Calculated properties

We ran DFT-PBE on ordered In$_{0.5}$Ga$_{0.5}$N (space group P3m1) and found that its mass per unit volume is 6.345 g/cc, its mean nearest-neighbour distance is 2.034 Å, its cell parameter a is 3.398 Å, its lattice constant c is 11.12 Å and its ⟨d$_{NN}$⟩ (N site, 4-fold coordination) is 2.085 Å.
We ran DFT-PBEsol on NbTi$_{3}$Si$_{4}$ (space group Pm) and found that its mass per unit volume is 4.945 g/cc, its mean nearest-neighbour distance is 2.473 Å, its cell parameter a is 4.985 Å, its unit-cell parameter b is 3.639 Å, its lattice constant c is 6.457 Å and its interaxial angle β in the conventional cell is 90.01 degrees.
We ran DFT-PBEsol on CuAu-I Ga$_{0.5}$Al$_{0.5}$As and found that its mass per unit volume is 4.486 g/cc, its mean nearest-neighbour distance is 2.456 Å, its cell parameter a is 4.014 Å, its lattice constant c is 5.664 Å and its minimum pair distance r$_{min}$ around Ga sites is 2.457 Å.
When YLuO$_{3}$ (space group R$\bar{3}$c) is calculated with DFT-PBEsol, the mass per unit volume is 7.671 g/cc, the cell parameter a is 5.770 Å, the lattice constant c is 14.05 Å and the ⟨d$_{NN}$⟩ (Y site, 3-fold coordination) is 2.154 Å.
When Ta2Mo2GeSi7 (space group P4mm) is calculated with DFT-r2SCAN, the mass per unit volume is 8.055 g/cc, the mean nearest-neighbour distance is 2.624 Å, the cell parameter a is 3.247 Å, the lattice constant c is 16.09 Å and the ⟨d$_{NN}$⟩ (Ta site, 10-fold coordination) is 2.690 Å.
We ran DFT-PBEsol on Ni (nickel) (space group P6$_{3}$/mmc) and found that its mass per unit volume is 9.376 g/cc, its mean nearest-neighbour distance is 2.448 Å, its cell parameter a is 2.448 Å, its lattice constant c is 8.013 Å and its ⟨d$_{NN}$⟩ (Ni site, 12-fold coordination) is 2.450 Å. Measurements on Ni (fcc, Fm-3m) find a density of 8.908 g/cm³.
We ran DFT-PBEsol on Y$_{2}$GeSiO$_{7}$ (space group Cm) and found that its mass per unit volume is 4.377 g/cc, its mean nearest-neighbour distance is 1.783 Å, its unit-cell parameter b is 9.042 Å, its lattice constant c is 4.846 Å and its ⟨d$_{NN}$⟩ (Y site, 6-fold coordination) is 2.260 Å.
We ran PBE+D3(BJ) on BiSbTe$_{2}$ (space group P3m1) and found that its mass per unit volume is 7.509 g/cc, its mean nearest-neighbour distance is 3.058 Å, its cell parameter a is 4.362 Å, its lattice constant c is 23.59 Å and its Sb-site bond distance averaged over the first neighbor shell is 3.073 Å.
We ran DFT-PBEsol on GdGa$_{2}$AlO$_{6}$ (space group Cm) and found that its mass per unit volume is 5.871 g/cc, its mean nearest-neighbour distance is 1.872 Å, its cell parameter a is 12.63 Å, its unit-cell parameter b is 3.194 Å, its lattice constant c is 6.017 Å and its interaxial angle β in the conventional cell is 102.0 degrees.
We ran DFT-PBE on Co$_{2}$Cu$_{3}$Al$_{3}$ (space group P$\bar{6}$m2) and found that its mass per unit volume is 6.122 g/cc, its mean nearest-neighbour distance is 2.381 Å, its cell parameter a is 4.051 Å, its lattice constant c is 7.434 Å and its ⟨d$_{NN}$⟩ (Co site, 11-fold coordination) is 2.534 Å.
When BiSe (bismuth monoselenide) (space group P6$_{3}$mc) is calculated with PBE+D3(BJ), the mass per unit volume is 7.992 g/cc, the mean nearest-neighbour distance is 2.881 Å, the cell parameter a is 3.768 Å, the lattice constant c is 9.734 Å and the minimum pair distance r$_{min}$ around Bi sites is 2.881 Å. Experiment gives BiSe (hexagonal, P-3m1) a density of 8.4 g/cm³.
When B20 manganese silicide (under uniaxial strain of +1.2% in the [110] direction) is calculated with DFT-PBEsol, the mass per unit volume is 6.126 g/cc, the mean nearest-neighbour distance is 2.264 Å, the minimum distance from Si to its nearest neighbors is 2.256 Å, the longest center-to-vertex distance in the Si coordination polyhedron is 2.796 Å and the mean transverse strain ε$_{trans}$ is -0.259 %. In the lab, unstrained MnSi (P213) shows a density of 5.9 g/cm³ (given as specific gravity).
When CaSbSe3 (space group R-3) is calculated with PBE+D3(BJ), the mass per unit volume is 4.595 g/cc, the mean nearest-neighbour distance is 2.604 Å, the cell parameter a is 6.947 Å, the lattice constant c is 20.69 Å and the ⟨d$_{NN}$⟩ (Ca site, 6-fold coordination) is 2.981 Å.
When HfZrNbTe$_{6}$ (space group P3m1) is calculated with PBE+D3(BJ), the mass per unit volume is 7.701 g/cc, the mean nearest-neighbour distance is 2.847 Å, the cell parameter a is 3.780 Å, the lattice constant c is 19.66 Å and the ⟨d$_{NN}$⟩ (Te site, 3-fold coordination) is 2.847 Å.
When W$_{2}$CoNi (space group P4/mmm) is calculated with DFT-PBEsol (remark: not the ground state), the mass per unit volume is 15.50 g/cc, the mean nearest-neighbour distance is 2.582 Å, the cell parameter a is 3.156 Å, the lattice constant c is 5.220 Å and the ⟨d$_{NN}$⟩ (W site, 14-fold coordination) is 2.752 Å.
When ordered Sn$_{0.5}$Si$_{0.5}$O$_{2}$ (space group Imm2) is calculated with DFT-PBE, the mass per unit volume is 2.704 g/cc, the mean nearest-neighbour distance is 1.704 Å, the cell parameter a is 5.757 Å, the unit-cell parameter b is 9.187 Å, the lattice constant c is 9.789 Å and the ⟨d$_{NN}$⟩ (Sn site, 4-fold coordination) is 1.944 Å.
When beta-mercury(II) sulfide (space group F$\bar{4}$3m) is calculated with PBE+D3(BJ), the mass per unit volume is 7.482 g/cc, the mean nearest-neighbour distance is 2.560 Å, the cell parameter a is 5.911 Å and the minimum pair distance r$_{min}$ around Hg sites is 2.560 Å. Measurements on it find a density of 7.712 g/cm³ (metacinnabar, X-ray) and a = 5.852 Å (sphalerite, 298 K).
When SrCaHf2O6 (space group P4/mmm) is calculated with DFT-PBE, the mass per unit volume is 6.895 g/cc, the mean nearest-neighbour distance is 2.225 Å, the cell parameter a is 4.120 Å, the lattice constant c is 8.239 Å and the ⟨d$_{NN}$⟩ (Hf site, 6-fold coordination) is 2.060 Å.
When CoTaSi$_{2}$ (space group Pmmm) is calculated with DFT-PBE, the mass per unit volume is 9.175 g/cc, the mean nearest-neighbour distance is 2.553 Å, the cell parameter a is 3.526 Å, the unit-cell parameter b is 3.694 Å, the lattice constant c is 4.113 Å and the ⟨d$_{NN}$⟩ (Ta site, 12-fold coordination) is 2.676 Å.
We ran DFT-PBEsol on Ca3AsSb (space group Pm-3m) (+1.2% uniaxial strain along [110]) and found that its mass per unit volume is 3.280 g/cc, its mean nearest-neighbour distance is 2.935 Å, its minimum distance from Sb to its nearest neighbors is 3.811 Å, its longest center-to-vertex distance in the Sb coordination polyhedron is 3.881 Å and its mean transverse strain ε$_{trans}$ is -0.330 %.
We ran PBE+D3(BJ) on Ta$_{2}$Pt$_{3}$SSe$_{9}$ (space group P3m1) and found that its mass per unit volume is 9.026 g/cc, its mean nearest-neighbour distance is 2.536 Å, its cell parameter a is 3.631 Å, its lattice constant c is 27.23 Å and its ⟨d$_{NN}$⟩ (Ta site, 6-fold coordination) is 2.603 Å.
We ran DFT-PBEsol on InAl$_{2}$As$_{2}$Sb (space group Imm2) and found that its mass per unit volume is 4.610 g/cc, its mean nearest-neighbour distance is 2.525 Å, its cell parameter a is 4.204 Å, its unit-cell parameter b is 12.69 Å, its lattice constant c is 5.947 Å and its ⟨d$_{NN}$⟩ (In site, 4-fold coordination) is 2.704 Å.
We ran DFT-PBEsol on GeWO$_{5}$ (space group I4mm) and found that its mass per unit volume is 4.953 g/cc, its mean nearest-neighbour distance is 1.807 Å, its cell parameter a is 5.056 Å, its lattice constant c is 8.825 Å and its ⟨d$_{NN}$⟩ (Ge site, 5-fold coordination) is 1.814 Å.
When ordered Al$_{0.2}$Sc$_{0.4}$In$_{0.4}$N (space group R3m) is calculated with DFT-PBE, the mass per unit volume is 5.997 g/cc, the mean nearest-neighbour distance is 2.231 Å, the cell parameter a is 3.206 Å, the lattice constant c is 38.87 Å and the ⟨d$_{NN}$⟩ (Al site, 6-fold coordination) is 2.161 Å.
When In$_{2}$CuCl$_{3}$ (space group P$\bar{3}$m1) is calculated with DFT-PBEsol, the mass per unit volume is 4.917 g/cc, the mean nearest-neighbour distance is 2.761 Å, the cell parameter a is 3.619 Å, the lattice constant c is 11.89 Å and the ⟨d$_{NN}$⟩ (In site, 6-fold coordination) is 3.111 Å.
We ran DFT-PBEsol on La2MnAlSe6 (space group P4/mmm) and found that its mass per unit volume is 6.066 g/cc, its mean nearest-neighbour distance is 2.611 Å, its cell parameter a is 4.862 Å, its lattice constant c is 9.653 Å and its ⟨d$_{NN}$⟩ (Se site, 2-fold coordination) is 2.425 Å.
We ran DFT-PBE on CaHgSnSe$_{3}$ (space group P$\bar{6}$) and found that its mass per unit volume is 4.718 g/cc, its mean nearest-neighbour distance is 2.784 Å, its cell parameter a is 7.402 Å, its lattice constant c is 4.423 Å and its ⟨d$_{NN}$⟩ (Sn site, 3-fold coordination) is 2.505 Å.
We ran DFT (LDA) on cubic BaTiO3 (space group Pm-3m) and found that its mass per unit volume is 6.274 g/cc, its mean nearest-neighbour distance is 2.140 Å, its cell parameter a is 3.952 Å and its ⟨d$_{NN}$⟩ (Ti site, 6-fold coordination) is 1.976 Å. Measurements on it find a density of 6.02 g/cm³ (cubic) and a = 4.007 Å (diffraction).
When ordered MgHf$_{0.5}$Zr$_{0.5}$O$_{3}$ (space group Fm$\bar{3}$m) is calculated with DFT-PBEsol, the mass per unit volume is 5.161 g/cc, the mean nearest-neighbour distance is 2.190 Å, the cell parameter a is 8.109 Å and the ⟨d$_{NN}$⟩ (Mg site, 12-fold coordination) is 2.867 Å.
When Cu5S3Se2 (space group R3m) is calculated with DFT-PBE, the mass per unit volume is 5.017 g/cc, the mean nearest-neighbour distance is 2.272 Å, the cell parameter a is 3.731 Å, the lattice constant c is 47.11 Å and the ⟨d$_{NN}$⟩ (Cu site, 4-fold coordination) is 2.312 Å.
We ran DFT-PBE on bcc indium metal and found that its mass per unit volume is 6.978 g/cc, its mean nearest-neighbour distance is 3.286 Å, its cell parameter a is 3.795 Å and its ⟨d$_{NN}$⟩ (In site, 8-fold coordination) is 3.286 Å. When In (face-centred tetragonal, I4/mmm) is measured, the density is 7.31 g/cm³ (293 K).
When ordered Sc$_{0.5}$Al$_{0.5}$N (space group Pmn2$_{1}$) (Pm site ordering, fraction of unlike pairs = 50%) is calculated with DFT-PBE, the mass per unit volume is 3.397 g/cc and the mean nearest-neighbour distance is 1.952 Å.